First-principles data

tetragonal Ni$_2$Si$_2$Y in I4/mmm, -0.8% axial strain in the [100] direction / PET-OMat-S (machine-learned potential) / cell volume per atom 14.9 Å^3/atom; vs experiment: unstrained Ni2Si2Y (I4/mmm): volume 14.97 Å³/atom (diffraction)
Al2NP in R3m, -1.5% biaxial strain in the (0001) plane / optB86b-vdW / cell volume per atom 14.8 Å^3/atom
Sr2TiNbO6 in I4/m, +1.5% biaxial strain in the (001) plane / AM05 (remark: doubtful) / cell volume per atom 12.7 Å^3/atom
WReS2Se2 in P-6m2, at 4 GPa / PBE+D3(BJ) / theoretical VBM–CBM gap 0.00 eV
MgZn4O5 in C2/m, -1.5% biaxial strain in the (001) plane / DFT-PBEsol / ε(0) 22.0
CdHgZn2S4 in P3m1 / SevenNet-l3i5+D3(BJ) (machine-learned potential) / minimum optical phonon frequency ω$_{min}$ at the Γ point (imaginary modes negative) 29.04 cm^-1
BaSrF4 in Pmn21, +3.6% shear strain between [010] and [100] / HSE06@PBE / theoretical VBM–CBM gap 8.90 eV
MnCl2 in C2/m / HSEsol / maximum local spin moment 4.556 μB
tetragonal In$_3$P$_2$Sb in I$\bar{4}$m2, -0.5% equibiaxial strain in (110) / DFT-PBE / cell volume per atom 29.5 Å^3/atom
cubic double perovskite Ba$_2$NbO$_6$Y, -1.5% equibiaxial strain in (110) / DFT-PBEsol / strain energy 6.099 meV per atom / ⟨σ$_∥$⟩ (tension positive) -4.508 GPa
rhombohedral CdGeMgO$_6$Si in R3, (0001) biaxial strain, ε$_∥$ = +3%, ε$_⊥$ = 0 / PBE0@PBE / theoretical VBM–CBM gap 4.98 eV
rhombohedral GeNi$_4$Si$_3$ in R3 / DFT-PBE (remark: doubtful: it includes the strain energy of another functional's geometry) / ΔE$_f$ -0.31 eV/atom
trigonal MoN$_3$Ti$_2$ in P$\bar{3}$m1 / DFT-PBE / minimum optical phonon frequency ω$_{min}$ at the Γ point (imaginary modes negative) 139.6 cm^-1
rhombohedral GaS in R3m, +3.6% strain along [0001], no Poisson relaxation / PBE+D3(BJ) / hole effective mass (harmonic mean over directions) 0.497 mₑ / strain energy 2.139 meV per atom / σ$_{uniaxial}$ (tensile > 0) 0.996 GPa
MoReS$_4$, 2D slab, -0.8% equibiaxial in-plane strain / CHGNet 0.3.0 (machine-learned potential) / minimum optical phonon frequency ω$_{min}$ at the Γ point (imaginary modes negative) 112.3 cm^-1
tetragonal O$_6$Pb$_2$SnTi in P4/mmm, at 2.5 gigapascals / DFT-PBE (remark: doubtful) / hole effective mass (harmonic mean over directions) 0.498 mₑ
GeSb4Se4 in P-3m1 / DFT (LDA) / cell volume per atom 25.6 Å^3/atom
cubic Ba$_2$O$_6$TaY in Fm$\bar{3}$m, +2% axial strain in the [110] direction / DFT-PBE (remark: doubtful) / ε(0) 71.5; vs experiment: unstrained Ba2O6TaY (Fm-3m): static permittivity 37.3 (ceramic, microwave frequency)
trigonal Ir$_3$Ni$_2$RuSi$_3$ in P3m1, -1% axial strain in the [0001] direction / DFT-PBEsol / mean density of states in a window of roughly ±0.2 eV centred on E$_F$ 0.681 states/eV per atom / strain energy 0.762 meV per atom / σ$_{uniaxial}$ (tensile > 0) -1.633 GPa
ordered InAl₀.₅Ga₀.₅O₃ in #146, +1% (0001) biaxial strain / PET-OMat-S (machine-learned potential) / cell volume per atom 11.2 Å^3/atom
KCuCrN2 in P-4m2, on the lattice of KCuWN2 / DFT-PBEsol / spin polarization near E$_F$ 99.86 % / maximum local spin moment 2.732 μB
orthorhombic P$_2$W, +1.2% equibiaxial strain in (001) / PET-MAD-S 1.6 (machine-learned potential) / strain energy 4.815 meV per atom / ⟨σ$_∥$⟩ (tension positive) 4.267 GPa
monoclinic HfSSe in C2/m, at 1.5 gigapascals / rev-vdW-DF2 (remark: without LO-TO splitting) / top zone-centre optical mode 309 cm^-1
rhombohedral Al$_3$InO$_6$ in R$\bar{3}$, R3-type order, 12% pairs of dissimilar atoms / MACE-MPA-0 (machine-learned potential) / cell volume per atom 9.8 Å^3/atom
BaMgS2 in R-3m / GW (G0W0 from PBE) / theoretical lowest direct bandgap 3.753 eV
trigonal Ga$_6$N$_5$P in P31m / PET-OMAD-S (machine-learned potential) / cell volume per atom 12.6 Å^3/atom
orthorhombic GeO$_3$Zr in Amm2 / DFT-PBE / electron effective mass 0.60 mₑ
monoclinic GeNi$_2$Pd$_2$Si$_3$ in Pm, (010) biaxial strain, ε$_∥$ = +1.5%, ε$_⊥$ = 0 / DFT-PBEsol / theoretical VBM–CBM gap 0.00 eV
MoNbTaP₃ in Amm2, No. 38, +1% [100] uniaxial strain / PET-MAD-S 1.6 (machine-learned potential) / cell volume per atom 15.4 Å^3/atom
perovskite F$_3$MnRb, -1.5% equibiaxial strain in (001) / PET-OMat-S+D3(BJ) (machine-learned potential) / strain energy 2.815 meV per atom / ⟨σ$_∥$⟩ (tension positive) -1.975 GPa
triclinic Cl$_5$Re$_2$S$_4$ in P1 / r²SCAN+rVV10 / total magnetic moment per atom 0.09 μB/atom
trigonal As$_2$In$_3$P in P3m1 / PET-OMat-S (machine-learned potential) / ΔE$_f$ -0.23 eV/atom